DFT results

* Ca2AlCoO5 [P1]: HSE06 (remark: not the ground state) total magnetic moment per atom 0.33 μB/atom
* ZrAu2Al [P63/mmc]: HSE06 formation enthalpy -0.60 eV/atom
* N1 Zr1 [P-62m]: SevenNet-0 (machine-learned potential) (remark: without LO-TO splitting) ω_max(Γ) 559 cm⁻¹
* O4 Sb1 Y1 [I41/a]: HSE06 theoretical VBM–CBM gap 4.54 eV
* P1 Si1 [R-3m], (0001) in-plane biaxial strain of -2%: HSE06+D3(BJ) theoretical VBM–CBM gap 1.09 eV; vs experiment: unstrained P1 Si1 (Cmc21): band gap 1.71 eV
* IrAl3 [P-3m1]: WC (remark: doubtful) mean carrier speed at the Fermi energy 5.608 10⁵ m/s
* Ga6 In2 S1 Se7 [P3m1], (0001) in-plane biaxial strain of +1%: CAM-B3LYP theoretical smallest direct gap 3.710 eV
* Ca1 O6 Se1 Zn2 [R3]: PBEsol volume 11.0 Å³ per atom
* Cd2 S2 Se3 Zn3 [R3m], (11-20) in-plane biaxial strain of +2%: HSE06 theoretical smallest direct gap 1.532 eV, strain-induced change in total energy 6.421 meV/atom, mean in-plane stress (negative in compression) 2.116 GPa
* wurtzite GaN [P63mc]: AM05 theoretical smallest direct gap 2.013 eV; vs experiment: band gap 3.39 eV (300 K)
* As1 In3 P2 [Pmn21]: GFN1-xTB (tight binding) (remark: without LO-TO splitting) ω_max(Γ) 348 cm⁻¹
* Ag1 Pd1 [I41/amd]: HSE06 theoretical VBM–CBM gap 0.00 eV
* C3 Ta1 V2 W3 [P3m1]: PET-OMat-S (machine-learned potential) formation enthalpy -0.32 eV/atom
* Al1 As1 In4 P4 [Imm2], (010) in-plane biaxial strain of -1.5%: PBEsol+D3(BJ) theoretical smallest direct gap 0.846 eV
* B1 InP: MS2 formation enthalpy 0.00 eV/atom; vs experiment: InP (sphalerite, F-43m): formation enthalpy -22 kcal/mol, or -0.477 eV/atom (298 K)
* Mo1 N1 [P63/mmc], -0.75% strain applied along the [0001] axis: HSE12 volume 9.7 Å³ per atom; vs experiment: unstrained Mo1 N1 (P63mc): volume 10.01 Å³/atom (diffraction)
* Cl3 Mn1 Na1 [R-3], (11-20) in-plane biaxial strain of -1.5%: SevenNet-l3i5 (machine-learned potential) (remark: without LO-TO splitting) ω_max(Γ) 241 cm⁻¹
* In5 N1 P4 [R3m], +3% strain applied along the [0001] axis: PBEsol minimum optical phonon frequency ω_min at the Γ point (imaginary modes negative) 37.30 cm⁻¹
* Ti2GaN [R3m]: MACE-MPA-0 (machine-learned potential) second-order elastic constant C44 91.27 GPa, polycrystalline Poisson's ratio ν (Hill average) 0.234, polycrystalline longitudinal sound velocity 6.960 km s⁻¹, transverse acoustic velocity vT in polycrystalline form 4.100 km s⁻¹, Debye temperature derived from elastic moduli 573.9 K
* Br4 Cs2 F2 K1 Mo1 [I4/mmm]: r2SCAN (remark: doubtful) hole effective mass (harmonic mean over directions) 4.370 m0
* Ag1 Pd1 Zn3 [C2/c], lattice parameters set to Ni3PdAg values: r2SCAN N(E) within ~0.2 eV of EF 0.259 states/eV per atom
* Sr2GeO4 [Ama2], -3% biaxial strain in the (010) plane: rigid-ion Morse (force field) volume 16.1 Å³ per atom
* Al4 In1 P4 Sb1 [I-4]: r2SCAN theoretical VBM–CBM gap 1.84 eV
* Ge1 Zn1 [Cm]: r2SCAN N(E) within ~0.2 eV of EF 0.444 states/eV per atom
* Cd1 Hg3 S1 Te3 [Amm2], +1.6% biaxial (001) strain at constant perpendicular cell length: GAM (remark: without LO-TO splitting) ω_max(Γ) 169 cm⁻¹
* B2 ZrZn: WC formation enthalpy -0.25 eV/atom
* CaCu2AgZn2 [P-3m1]: HSE03 N(E) within ~0.2 eV of EF 0.316 states/eV per atom, Voigt–Reuss–Hill shear modulus 32.00 GPa, Hill Young's modulus EH 81.35 GPa, second-order elastic constant C11 130.6 GPa, second-order elastic constant C12 48.22 GPa, second-order elastic constant C13 33.75 GPa
* fluorite-type PtAl2: SCAN+rVV10 volume 16.7 Å³ per atom; vs experiment: volume 17.20 Å³/atom (diffraction)
* Hg4 Mg1 S5 [R3m]: PBEsol minimum optical phonon frequency ω_min at the Γ point (imaginary modes negative) 19.47 cm⁻¹
* Cu2 Pd1 [C2/m], pressurized to 8 GPa: LDA theoretical VBM–CBM gap 0.00 eV
* Nb2RuNiSn2 [I-42d]: MACE-MPA-0 (machine-learned potential) (remark: without LO-TO splitting) ω_max(Γ) 238 cm⁻¹
* B2 P1 Sb1 [R3m], (0001) in-plane biaxial strain of +4.5%: PBEsol (remark: without LO-TO splitting) ω_max(Γ) 736 cm⁻¹